{"formula": "Al2CrN3", "sg": "C2/m, monoclinic", "xc": "r2SCAN", "magnetization M [μB per atom]": 0.00}
{"formula": "Ag2HfCl6", "sg": "R-3, rhombohedral", "xc": "r2SCAN", "E_form [eV atom⁻¹]": -1.47}
{"formula": "CoNi5", "sg": "P-6m2, hexagonal", "xc": "PET-OMat-S (machine-learned potential)", "E_form [eV atom⁻¹]": 0.01}
{"formula": "KBa2AgBr6", "sg": "R3", "xc": "PBEsol", "remark": "without LO-TO splitting", "highest optical phonon frequency at Γ [1/cm]": 141}
{"formula": "Ga2Al3As5", "sg": "I-4m2, tetragonal", "xc": "M06", "theoretical bandgap [eV]": 2.45}
{"formula": "LaZr2Ir2", "sg": "I4/mmm, tetragonal", "case": "at 3 GPa", "xc": "optB88-vdW", "theoretical bandgap [eV]": 0.00}
{"formula": "Cu2In3", "sg": "P-3m1, trigonal", "case": "on the lattice of Pd2In3", "xc": "PBEsol", "average DOS within approximately ±0.2 eV of the Fermi level [states/eV per atom]": 0.406, "Drude ħω_p (rms average over x, y and z) [eV]": 7.556, "intraband plasma frequency ω_p (E ∥ ab) [eV]": 7.544, "unscreened plasma frequency along c [eV]": 7.580, "mean ρ_0 × λ over crystal directions [10⁻¹⁶ Ω m²]": 9.744, "ρλ perpendicular to the c-axis [10⁻¹⁶ Ω m²]": 9.917}
{"formula": "Ag4Au2TaNbS8", "sg": "P-4m2, tetragonal", "case": "-1% biaxial strain in the (001) plane", "xc": "r2SCAN", "cell volume per atom [Å³ per atom]": 26.8}
{"formula": "KZrAsO5", "sg": "C2/c", "xc": "SevenNet-l3i5 (machine-learned potential)", "E_form [eV atom⁻¹]": -2.21}
{"formula": "HgTe (mercury telluride)", "sg": "F-43m, cubic", "case": "+0.5% biaxial strain in the (110) plane", "xc": "r2SCAN", "crystallographic density D_x [g/cc]": 7.633, "average nearest-neighbor distance [Å]": 2.851, "min. Hg–1NN distance [Å]": 2.851, "largest Hg–ligand distance in the first coordination shell [Å]": 2.853, "strain component in the direction normal to (110) [%]": -0.499, "experiment": "unstrained HgTe (F-43m): density = 8.079 g/cm³ (single crystal, 290 K)"}
{"formula": "Pt3Rh", "sg": "Pm-3m", "xc": "r2SCAN+SOC", "remark": "doubtful", "mean Fermi velocity ⟨v_F⟩ [10⁵ m/s]": 2.945}
{"formula": "Pt2AlGaGe2", "sg": "P-4m2, tetragonal", "xc": "MS-B86bl", "cell volume per atom [Å³ per atom]": 17.5}
{"formula": "BaLa2Zn2", "sg": "Cmmm, orthorhombic", "xc": "HSE12s", "average DOS within approximately ±0.2 eV of the Fermi level [states/eV per atom]": 1.254, "Voigt–Reuss–Hill shear modulus [GPa]": 11.28, "E_Hill [GPa]": 28.03, "Voigt-Reuss-Hill Poisson ratio ν_VRH": 0.242, "polycrystalline longitudinal sound velocity [km s⁻¹]": 2.521, "transverse acoustic velocity v_T in polycrystalline form [km s⁻¹]": 1.470}
{"formula": "BeZnS2", "sg": "R3m, rhombohedral", "case": "+1.6% biaxial strain in the (0001) plane", "xc": "HSE06", "theoretical smallest valence-to-conduction band gap at the same k-point [eV]": 4.453}
{"formula": "hexagonal tungsten disilicide", "sg": "P6_222, hexagonal", "case": "-1% uniaxial strain along [1-100]", "xc": "MACE-MPA-0 (machine-learned potential)", "lowest q = 0 optical phonon frequency ν_opt (minus sign if imaginary) [1/cm]": 123.0}
{"formula": "LiSb3O4I2", "sg": "Amm2", "xc": "r2SCAN+D4", "m_e* [m_e]": 0.41}
{"formula": "A15 Nb3Ge", "sg": "Pm-3n", "case": "-0.75% uniaxial strain along [110]", "xc": "HSE06", "cell volume per atom [Å³ per atom]": 16.8, "experiment": "unstrained Nb3Ge (Pm-3n): volume = 17.25 Å³/atom (diffraction)"}
{"formula": "GdTeSe2O", "sg": "P4/nmm, tetragonal", "xc": "r2SCAN", "average DOS within approximately ±0.2 eV of the Fermi level [states/eV per atom]": 0.128, "spin polarisation in the vicinity of the Fermi level [%]": 0.49, "maximum site-projected spin moment [Bohr magnetons]": 6.929}
{"formula": "In2Ga2AlSb5", "sg": "Imm2, orthorhombic", "xc": "GW (G₀W₀@HSE06)", "theoretical smallest valence-to-conduction band gap at the same k-point [eV]": 0.998}
{"formula": "Mn2InSbO6", "sg": "R3, rhombohedral", "xc": "PET-OMat-S (machine-learned potential)", "remark": "not the ground state", "Voigt–Reuss–Hill shear modulus [GPa]": 61.59, "E_Hill [GPa]": 162.0, "stiffness matrix element C11 [GPa]": 252.4, "stiffness matrix element C12 [GPa]": 124.0, "stiffness matrix element C13 [GPa]": 95.60, "stiffness matrix element C33 [GPa]": 195.3}
{"formula": "Zr2AgCd", "sg": "P4/mmm, tetragonal", "case": "on the lattice of Zr2AgZn", "xc": "AM05", "remark": "doubtful", "average DOS within approximately ±0.2 eV of the Fermi level [states/eV per atom]": 0.970}
{"formula": "HfAuAl", "sg": "F-43m, cubic", "xc": "v2-sregTM", "hole effective mass m_h* harmonically averaged over directions [m_e]": 1.001}
{"formula": "Hg3Mg3S5Te", "sg": "P3m1, trigonal", "xc": "MACE-MPA-0 (machine-learned potential)", "bulk elastic modulus [GPa]": 47}
{"formula": "TaTi2Mo5", "sg": "I4/mmm, tetragonal", "xc": "PET-OMat-S (machine-learned potential)", "bulk elastic modulus [GPa]": 201}